Simulation summary

Within r2SCAN+U, perovskite VTmO$_3$ (at 300 K) is found to have a median free path (heat carriers) of 53 nm, a median speed (heat carriers) of 2.8 km/s and a median lifetime (heat carriers) of 16 ps.

orthorhombic YCrO$_3$ (yttrium chromite) (Pnma, No. 62) was studied in r2SCAN+U and HSE06, where its static permittivity equals 15.9. Experiment gives it a static permittivity of 21.7 (polycrystal, impedance spectroscopy).

Within HSE06+SOC, orthorhombic AuYBaTeSe$_2$ (Cmcm, No. 63) is found to have a undoped Seebeck coefficient (900 K) of 121 μV/K.

Within r2SCAN+rVV10 and r2SCAN, CaCl2-type calcium bromide is found to have a strongest infrared line of 191 cm-1, a strongest infrared line's intensity of 193 km/mol, a total infrared intensity of 533 km/mol and a highest polar longitudinal frequency of 262 cm-1.